DFT results

- intermetallic Sr2AuGa (R3m): HSE electronic DOS in a window of about ±0.2 eV centered on the Fermi energy 0.530 states/eV per atom, average Fermi velocity 5.219 10⁵ m/s
- ordered Ta0.5Nb0.5W3 (P4/mmm): r²SCAN electronic DOS in a window of about ±0.2 eV centered on the Fermi energy 0.367 states/eV per atom, arithmetic mean of the Voigt and Reuss shear moduli 126.2 GPa, Young's modulus (Voigt–Reuss–Hill average) 330.1 GPa, elastic modulus C11 449.2 GPa, elastic modulus C12 224.4 GPa, elastic modulus C13 184.6 GPa
- intermetallic Ti3Co2Cu2 (I4/mmm), under 12 GPa: GGA-PBEsol (remark: doubtful) electronic DOS in a window of about ±0.2 eV centered on the Fermi energy 0.804 states/eV per atom, maximum local spin moment 0.001 μB
- Y4Ag3Zn (P4/mmm): LDA electronic DOS in a window of about ±0.2 eV centered on the Fermi energy 0.746 states/eV per atom
- Ag4MoTe4 (silver molybdenum telluride) (I-42m): r²SCAN electronic DOS in a window of about ±0.2 eV centered on the Fermi energy 0.207 states/eV per atom, spin polarisation near the Fermi level 100 %, maximum local spin moment 1.828 μB
- Co4Ni4N (I4/mmm), +1.2% uniaxial strain along [001]: r²SCAN electronic DOS in a window of about ±0.2 eV centered on the Fermi energy 0.872 states/eV per atom, spin polarisation near the Fermi level -76.22 %, maximum local spin moment 1.715 μB
- HfTa2Ge2 (hafnium tantalum germanide) (P4/mbm): rMS-RPBEl electronic DOS in a window of about ±0.2 eV centered on the Fermi energy 0.262 states/eV per atom
- Sr (Im-3m): GGA-PBEsol electronic DOS in a window of about ±0.2 eV centered on the Fermi energy 1.113 states/eV per atom, average Fermi velocity 2.923 10⁵ m/s, arithmetic mean of the Voigt and Reuss shear moduli 7.15 GPa, Young's modulus (Voigt–Reuss–Hill average) 18.02 GPa, elastic modulus C11 15.33 GPa, elastic modulus C12 11.18 GPa [observed: Sr (fcc, Fm-3m): Young's modulus = 15.7 GPa (300 K, annealed); Sr (α (A1), Fm-3m): shear modulus = 6.03 GPa (298 K)]
- Hg2C (mercury carbide) (Fm-3m): HSE electronic DOS in a window of about ±0.2 eV centered on the Fermi energy 0.227 states/eV per atom, average Fermi velocity 6.016 10⁵ m/s
- intermetallic Co6PdNi (Pmm2): SCAN electronic DOS in a window of about ±0.2 eV centered on the Fermi energy 0.760 states/eV per atom, spin polarisation near the Fermi level -63.82 %, maximum local spin moment 1.903 μB
- intermetallic Au2NiSn (R3m), [1-100]–[0001] shear strain: +3.6%: r²SCAN+SOC electronic DOS in a window of about ±0.2 eV centered on the Fermi energy 0.529 states/eV per atom, average Fermi velocity 6.369 10⁵ m/s
- Ni5CuSb2 (nickel copper antimonide) (R-3m): SOGGA electronic DOS in a window of about ±0.2 eV centered on the Fermi energy 0.573 states/eV per atom
- CaMn2Sb2 (calcium manganese antimonide) (P-3m1), (0001) plane strained biaxially by +2%: GGA-PBEsol (remark: not the ground state) electronic DOS in a window of about ±0.2 eV centered on the Fermi energy 1.140 states/eV per atom, spin polarisation near the Fermi level -41.82 %, maximum local spin moment 3.019 μB, strain energy 3.675 meV/atom, mean in-plane stress (negative in compression) 1.150 GPa [observed: CaMn2Sb2 (P-3m1): ordered moment = 3.38 μB (for Mn, by neutron diffraction, on a powder, where another study found 2.8 μB)]
- EuCo4Sb3 (europium cobalt antimonide) (P4/mmm): PBEsol+SOC electronic DOS in a window of about ±0.2 eV centered on the Fermi energy 1.097 states/eV per atom, maximum local spin moment 6.489 μB, largest magnitude of the atomic orbital moment μL 0.317 μB
- intermetallic Nb3Co3Pt2 (Pmm2), in the unit cell of Mo3Co3Pt2: EV93 electronic DOS in a window of about ±0.2 eV centered on the Fermi energy 0.888 states/eV per atom, spin polarisation near the Fermi level -15.99 %, maximum local spin moment 1.544 μB
- TaZr2C (tantalum zirconium carbide) (Cmmm): r²SCAN electronic DOS in a window of about ±0.2 eV centered on the Fermi energy 0.524 states/eV per atom, average Fermi velocity 3.863 10⁵ m/s
- intermetallic TiPd2 (I4/mmm), under 10 GPa: AM05 electronic DOS in a window of about ±0.2 eV centered on the Fermi energy 0.654 states/eV per atom, average Fermi velocity 3.459 10⁵ m/s
- rock-salt ZrN (Fm-3m): LAK electronic DOS in a window of about ±0.2 eV centered on the Fermi energy 0.337 states/eV per atom, average Fermi velocity 10.14 10⁵ m/s
- TiSnSSe3 (Cm), +2% biaxial strain in the (100) plane, other dimensions held: r²SCAN electronic DOS in a window of about ±0.2 eV centered on the Fermi energy 0.239 states/eV per atom
- RuIrNi3Al5 (P4mm): MS1 electronic DOS in a window of about ±0.2 eV centered on the Fermi energy 0.415 states/eV per atom
- Fe1 Pb4 S2 Te3 (I4mm): r²SCAN electronic DOS in a window of about ±0.2 eV centered on the Fermi energy 0.578 states/eV per atom, spin polarisation near the Fermi level -95.96 %, maximum local spin moment 3.469 μB
- CSi4 (Imm2): r²SCAN (remark: doubtful: the k-mesh, or the interpolation on it, may be too coarse) electronic DOS in a window of about ±0.2 eV centered on the Fermi energy 0.041 states/eV per atom
- intermetallic ScHfCoNi (F-43m), [001]–[110] shear strain: +1.12%: optB86b-vdW electronic DOS in a window of about ±0.2 eV centered on the Fermi energy 0.859 states/eV per atom, average Fermi velocity 4.093 10⁵ m/s
- intermetallic Ti2Ag (I4/mmm), uniaxial [100] strain of +1.5%, laterally clamped: r²SCAN electronic DOS in a window of about ±0.2 eV centered on the Fermi energy 0.575 states/eV per atom, average Fermi velocity 3.733 10⁵ m/s, strain energy 2.404 meV/atom, applied uniaxial stress (σ > 0 for tension) 3.036 GPa
- intermetallic Li7Pt2 (P-31m): HSE electronic DOS in a window of about ±0.2 eV centered on the Fermi energy 0.329 states/eV per atom, elastic modulus C11 50.09 GPa, elastic modulus C12 40.22 GPa, elastic modulus C13 16.34 GPa, elastic modulus C33 67.71 GPa, elastic modulus C44 4.77 GPa
- intermetallic Ta2Co (I4/mcm), +1.5% strain applied along the [110] axis: GGA-PBEsol (remark: doubtful: the average over energy may be far from the value at the Fermi level itself, and can even change the other way) electronic DOS in a window of about ±0.2 eV centered on the Fermi energy 0.832 states/eV per atom
- Ti2TaC (titanium tantalum carbide) (P6_3/mmc), under 5 GPa: HSE03 electronic DOS in a window of about ±0.2 eV centered on the Fermi energy 0.694 states/eV per atom
- intermetallic Nb2CrRu (Fm-3m): r²SCAN electronic DOS in a window of about ±0.2 eV centered on the Fermi energy 0.404 states/eV per atom
- Hf2Ti4NiSb (hafnium titanium nickel antimonide) (Pm): SCAN+rVV10 electronic DOS in a window of about ±0.2 eV centered on the Fermi energy 0.915 states/eV per atom
- B1 In1 P2 (P3m1), (0001) plane strained biaxially by +0.75%: GGA-PBEsol electronic DOS in a window of about ±0.2 eV centered on the Fermi energy 0.162 states/eV per atom, strain energy 0.935 meV/atom, mean in-plane stress (negative in compression) 1.232 GPa
- In4SeS (Amm2): mBEEF electronic DOS in a window of about ±0.2 eV centered on the Fermi energy 0.219 states/eV per atom
- TiNb2Si2 (P4/mbm): LDA electronic DOS in a window of about ±0.2 eV centered on the Fermi energy 0.298 states/eV per atom